DFT results

PBEsol predicts that the (11-20) facet of CuAlSe₂ (R3m) (d_slab = 11.9 Å) has a theoretical Eg of 0.52 eV. Measurements on bulk CuAlSe2 (I-42d) find a band gap of 2.67 eV (direct).

HSE06 predicts that the (001) surface of ScNiAl2 (Cmcm) (10.0 Å film) has a theoretical Eg of 0.00 eV.

HSE06 gives Hf4Zr4C4N (C2/m) a theoretical Eg of 0.00 eV.

HSE06 predicts that a (001) surface slab of ThC (around 8 Å in thickness) has a theoretical Eg of 0.00 eV.

vdW-DF3-opt1 predicts that Nb₂W₆Mo₃ (C2/m) has a theoretical Eg of 0.00 eV.

HSE06 gives the (010) facet of BaCuSbSe₃ (P2₁/m) (d_slab = 4.1 Å) a theoretical Eg of 2.31 eV.

GW (G0W0 from PBE) gives a nanosheet of Mo₄TeSe₂S₅ a theoretical Eg of 2.37 eV.

LDA gives TiMoC (I4₁md) a theoretical Eg of 0.00 eV.

optPBE-vdW gives the (010) facet of TiSiO₄ (P2₁/c) (d_slab = 8.8 Å) a theoretical Eg of 2.26 eV.

optB88-vdW predicts that the (11-20) facet of Nb₄GaC₂P (P-6m2) (d_slab = 4.8 Å) has a theoretical Eg of 0.00 eV.

AM05 gives the (0001) surface of Ti4Nb3Pt2 (P-3m1) (8.4 Å film) a theoretical Eg of 0.00 eV.

r2SCAN+rVV10+SOC gives the (10-10) surface of Ba6Pt2Au (P-31m) (13.7 Å film) a theoretical Eg of 0.00 eV.

HISS gives the (110) facet of CrRu₂Zn (P4/mmm) (d_slab = 8.1 Å) a theoretical Eg of 0.00 eV.

HSE06 predicts that RbKAgAs (P2₁/m) has a theoretical Eg of 1.85 eV.

HSE12s predicts that the (11-20) surface of AgInSn (R3m) (5.0 Å film) has a theoretical Eg of 0.00 eV.

HSE06 predicts that the (10-10) facet of HgBi₂ (P-3m1) (d_slab = 11.7 Å) has a theoretical Eg of 0.00 eV.

HSE06 predicts that the (10-10) facet of Zr₃RuRh₂ (P-3m1) (d_slab = 4.0 Å) has a theoretical Eg of 0.00 eV.

r2SCAN gives the (010) facet of Pt₅Pd₄ (Immm) (d_slab = 16.5 Å) a theoretical Eg of 0.00 eV.

HSE06 gives the (100) facet of CsMgBi (P4/nmm) (d_slab = 7.5 Å) a theoretical Eg of 0.92 eV.

r2SCAN gives monoclinic CoGe a theoretical Eg of 0.00 eV. Experimentally, CoGe (P213) has a band gap of 0 eV (metallic, no gap).

HISS+SOC predicts that the (110) facet of SrPbSe₂ (P4/mmm) (d_slab = 12.3 Å) has a theoretical Eg of 1.16 eV.

HSE06 predicts that the (010) surface of MnCoGe (Pnma) (3.7 Å film) has a theoretical Eg of 0.00 eV.

PBEsol gives TiPdNiAl (F-43m) a theoretical Eg of 0.00 eV.

WC predicts that CoSn₄ (Ccce) has a theoretical Eg of 0.00 eV.